According to DFT (PBEsol), TiGe2O6 [C2] (-3% uniaxial strain along [001]) has a ΔE vs. the undeformed cell of 2.603 meV per atom and a uniaxial stress (+ tensile, − compressive) of -1.581 GPa. At the DFT (PBE) level, matlockite-type SrFBr [P4/nmm] (-3% uniaxial strain along [110]) shows a frequency of the lowest Γ-point optical mode (negative values denote imaginary frequencies) of 78.29 cm⁻¹, a ⟨ε_∞⟩ of 3.148 and a n_avg (long-wavelength limit, mean over directions) of 1.774. When unstrained SrFBr (P4/nmm) is measured, the refractive index is 1.711 (powder, at 589 nm, along c, grain immersion in white light). At the DFT (PBEsol) level, Cu2GaInSe4 [I-4] (-2.4% biaxial strain in the (001) plane) shows a volume per atom of 22.3 Å^3/atom. At the r2SCAN meta-GGA level, rhombohedral BiFeO3 [R3c] (remark: not the ground state) shows a magnetic moment per atom of 1.00 μ_B/atom. As measured, BiFeO3 (perovskite) has a saturation moment per atom of 0.01 μB (in a saturating field, 5 K, weak ferromagnetism of canted antiferromagnet, epitaxial film, SQUID magnetometry). According to DFT (PBEsol), SrCaPI [Pmm2] (at 3 GPa) (remark: without LO-TO splitting) has a top zone-centre optical mode of 337 cm⁻¹. According to DFT-LDA, GaSb (constrained to the GaBi lattice) has a bulk modulus K of 34 GPa. Measurements on unstrained GaSb (zincblende, F-43m) find a bulk modulus of 57 GPa. At the DFT (PBEsol) level, In₃GaP₄ [P4̄3m] shows a Hill-averaged shear modulus G_H of 35.90 GPa, a VRH-averaged elastic modulus E of 92.05 GPa, an elastic modulus C11 of 102.1 GPa, an elastic modulus C12 of 54.52 GPa and an elastic modulus C44 of 47.31 GPa. According to DFT-LDA, SrO₂ [I4₁/amd] (remark: doubtful) has a D(E) averaged from about 0.4 eV below to about 0.4 eV above E_F of 0.457 states/eV per atom. According to vdW-DF-C09, AlP₂N₃ [C2/m] ((001) in-plane biaxial strain of +0.5%) (remark: doubtful) has a D(E) averaged from about 0.4 eV below to about 0.4 eV above E_F of 0.157 states/eV per atom. At the rev-vdW-DF2 level, MoReTe4 [P-6m2] shows a volume per atom of 25.5 Å^3/atom. According to MACE-MPA-0 (machine-learned potential), MgGeN₂ [P3m1] ((0001) in-plane biaxial strain of +2%) has a volume per atom of 12.9 Å^3/atom. At the DFT (PBEsol) level, AuIn [Pm3̄m] shows a D(E) averaged from about 0.2 eV below to about 0.2 eV above E_F of 0.441 states/eV per atom and a total energy with respect to the Cm structure of -15.46 meV per atom. At the DFT (PBEsol) level, LuNbO₄ [P4̄m2] shows a volume per atom of 11.0 Å^3/atom. According to DFT (PBE), La₂NiTiS₆ [Fm3̄m] has an enthalpy of formation of -1.33 eV/atom. According to GFN1-xTB (tight binding), SnSi2 [I-4m2] (+1.6% biaxial strain in the (110) plane) has a volume per atom of 25.5 Å^3/atom. According to DFT (PBEsol), TlNaF₂ [R3̄m] (constrained to the KNaF₂ lattice) has a frequency of the lowest Γ-point optical mode (negative values denote imaginary frequencies) of 66.33 cm⁻¹. At the DFT (PBEsol) level, WMoN₂ [P3m1] shows a D(E) averaged from about 0.4 eV below to about 0.4 eV above E_F of 0.383 states/eV per atom. At the DFT (PBE) level, TiNbRu₂ [P4/mmm] shows an enthalpy of formation of -0.48 eV/atom. According to DFT-LDA, WSiC₂ [P3m1] ((0001) in-plane biaxial strain of +1%) (remark: doubtful: the average over energy may be far from the value at the Fermi level itself, and can even change the other way) has a D(E) averaged from about 0.2 eV below to about 0.2 eV above E_F of 0.362 states/eV per atom. According to DFT (PBE), NaScHf₂O₆ [Amm2] has an enthalpy of formation of -3.11 eV/atom. According to r2SCAN meta-GGA, Co₃Si [P6₃/mmc] (ferromagnetically ordered) has a D(E) averaged from about 0.2 eV below to about 0.2 eV above E_F of 0.920 states/eV per atom, a spin polarization near the Fermi level of -55.43 % and a max. atomic spin moment m_s of 1.313 Bohr magnetons. At the PET-MAD-S 1.6 (machine-learned potential) level, Nb₄CP₃ [P3m1] shows an elastic modulus C44 of 131.0 GPa, a ν (Hill average) of 0.289, a longitudinal sound velocity v_l (polycrystalline) of 6.878 km s⁻¹, a transverse elastic wave velocity in the polycrystal of 3.746 km s⁻¹ and a Debye temperature from elastic wave velocities of 505.7 K. According to DFT (PBE), rutile MoO2 [P42/mnm] (+2.4% uniaxial strain along [001]) has a strain averaged over the two transverse directions of -0.841 %. At the MACE-MPA-0 (machine-learned potential) level, PTaO₄ [Cmmm] shows a bulk modulus K of 136 GPa. According to r2SCAN meta-GGA, PtNiAl₃ [P3m1] (under 12 GPa) has a length of lattice vector a of 4.014 angstrom, a c-axis lattice parameter of 4.948 angstrom, a ρ_calc of 8.051 g/cm^3, an average nearest-neighbor distance of 2.412 angstrom, a shortest Pt–neighbor distance in the first coordination shell of 2.444 angstrom and a longest Pt bond length in the first coordination shell of 2.782 angstrom. At the rigid-ion Morse (force field) level, BaSrTi₂O₆ [Pm] (remark: doubtful) shows a volume per atom of 12.4 Å^3/atom. According to rev-vdW-DF2, Sn₇PbO₈ [Cm] has a ρ_calc of 6.686 g/cm^3, an average nearest-neighbor distance of 2.165 angstrom, a length of lattice vector a of 5.124 angstrom, a b-axis lattice constant of 4.665 angstrom, a c-axis lattice parameter of 24.23 angstrom and an angle β between the conventional lattice vectors a and c of 90.75 degrees. At the Tersoff (force field) level, Ge₉Si [R3m] (ε_[112̄0] = +2%, uniaxial) shows a volume per atom of 22.6 Å^3/atom. At the HSE06@PBE level, Ba4Al2TaNbO12 [I4/mmm] shows a theoretical minimum direct band gap of 2.601 eV. According to mBJ, Sn₂GeSiO₈ [Cmm2] ((001) in-plane biaxial strain of +2%) has a theoretical minimum direct band gap of 2.762 eV. According to DFT (PBEsol), Zr₂NbN₃ [P3̄m1] has a volume per atom of 11.3 Å^3/atom. At the r2SCAN meta-GGA level, Cd₃SeTe₂ [P3m1] (ε_[0001] = -1%, uniaxial) shows a strain averaged over the two transverse directions of 0.293 %.